With r2SCAN, we obtain for zinc-blende InN a density of 6.849 g/cm³, a mean distance to the nearest neighbour of 2.165 Å, a lattice constant a of 4.999 Å and a mean distance from the In site to its 4 nearest neighbours of 2.165 Å. When InN (F-43m) is measured, the density is 6.97 g/cm³ (cubic, X-ray) and a = 4.98 Å (cubic, 300 K). Calculations on tetragonal Fr1 Nb1 S4 Tl2 (I-42m, No. 121) (uniaxial strain ∥ [110]: -0.8%) with rev-vdW-DF2 yield a calculated smallest direct gap of 2.536 eV. With PBEsol, we obtain for orthorhombic As1 Li2 O8 P1 Sr2 (Amm2, No. 38) a formation energy of -2.4 eV/atom. Calculations on trigonal Nb1 S1 Se3 W1 (P3m1, No. 156) (+1.6% biaxial strain parallel to (0001), zero out-of-plane strain) with r2SCAN+D3(BJ) yield a lowest optical phonon at the zone centre (negative if imaginary) of 21.53 cm⁻¹. Calculations on rhombohedral Au1 Cu1 F6 (R-3, No. 148) with r2SCAN (remark: without LO-TO splitting) yield a highest zone-center phonon frequency of 556 cm-1. Calculations on 4H-ZnS (P63mc) with r2SCAN+D3(BJ) (remark: without LO-TO splitting) yield a highest zone-center phonon frequency of 347 cm-1. In experiments on ZnS (F-43m), the highest zone-centre phonon is 276.9 cm⁻¹ (inelastic neutron scattering at room temperature). With MS2, we obtain for hexagonal Be1 Bi1 Na1 (P63/mmc, No. 194) a calculated smallest direct gap of 1.083 eV. Calculations on B1 InSe with r2SCAN+D3(BJ) yield a density of 6.514 g/cm³, a mean distance to the nearest neighbour of 2.912 Å, a lattice constant a of 5.825 Å and a shortest distance from In to another atom of 2.912 Å. In the lab, InSe (phase not stated) shows a density of 5.55 g/cm³. Calculations on hexagonal C1 Nb2 Si1 (P63/mmc, No. 194) with MS0 (remark: doubtful: it includes the strain energy of another functional's geometry) yield a formation energy of -0.5 eV/atom. With PBEsol, we obtain for Ga5AlN2Sb4 (P3m1) a lowest optical phonon at the zone centre (negative if imaginary) of -33.21 cm⁻¹. Calculations on NbNi (P4/nmm) with AM05 yield a volume of 14 Å³/atom. Calculations on rhombohedral K1 Rh1 Se2 (R-3m, No. 166) with rev-vdW-DF2 yield a hole mass (harmonic mean over directions) of 1.199 m_e. With r2SCAN, we obtain for tetragonal As1 Ga1 In2 Sb2 (P-4m2, No. 115) (2 GPa) a lowest optical phonon at the zone centre (negative if imaginary) of 33.28 cm⁻¹. Calculations on monoclinic As1 Bi2 P1 Sc4 (P2/m, No. 10) (0.5 GPa) with HSE06 yield a volume of 23 Å³/atom. Calculations on YInS2 (R-3m) with WC yield a hole mass (harmonic mean over directions) of 0.272 m_e, a shear modulus (Hill average) of 29.38 GPa, a Young's modulus (Hill average) of 74.10 GPa, an elastic constant C11 of 89.76 GPa and an elastic constant C12 of 24.77 GPa. With r2SCAN, we obtain for La2Cu3Si (Pmm2) a formation energy of -0.4 eV/atom.